Task: estimate the r²SCAN+rVV10 result for In4Mg3Te9 (C2).
Answer: calculated band gap 1.47 eV

Task: estimate the HSE06 hybrid DFT result for Cu2AgSbS4 (I-42m).
Answer: calculated band gap 0.72 eV

Q: What does HSE06 hybrid DFT give for BaSO4 (P42/mcm)?
A: The calculated band gap is 6.14 eV.

Task: estimate the r²SCAN+rVV10 result for InScSb2 (Pm).
Answer: calculated band gap 0.00 eV

Q: What does r²SCAN+rVV10 give for ZrAl2S5 (R3m)?
A: The calculated band gap is 1.27 eV.

Measurements on B6As (R-3m) find a band gap of 3.47 eV (0 K, photoluminescence at 8-294 K).
Task: estimate the HSE06 hybrid DFT result for boron subarsenide (B6As) (Pmna).
Answer: calculated band gap 1.70 eV

Task: estimate the HSE06 hybrid DFT result for MoCdN2 (P63/mmc).
Answer: calculated band gap 0.00 eV

Task: estimate the HSE06 hybrid DFT result for Ba4TeS5 (C2/m).
Answer: calculated band gap 0.00 eV

Q: What does HSE06 hybrid DFT give for HoLiGe (P-62m) (remark: 4f levels left out)?
A: The calculated band gap is 0.00 eV.

Q: What does r2SCAN meta-GGA give for η-Ni3Ti?
A: The calculated band gap is 0.00 eV.

Q: What does HSE06 hybrid DFT give for CuAgSb2Te2S2 (Pm)?
A: The calculated band gap is 1.12 eV.

Q: What does r²SCAN+rVV10 give for TaAuSbS5 (C2/m)?
A: The calculated band gap is 0.61 eV.

Q: What does r2SCAN meta-GGA give for Zn11Cu3Mg4 (C2/m)?
A: The calculated band gap is 0.00 eV.

Q: What does r2SCAN meta-GGA give for Ga3La5Ba (Pmc21)?
A: The calculated band gap is 0.00 eV.

Q: What does r²SCANh give for lithium aluminum hydride (LiAlH4) (Pnc2)?
A: The calculated band gap is 4.77 eV.

Task: estimate the r2SCAN meta-GGA result for Al8Os15Ta9 (F-43m).
Answer: calculated band gap 0.00 eV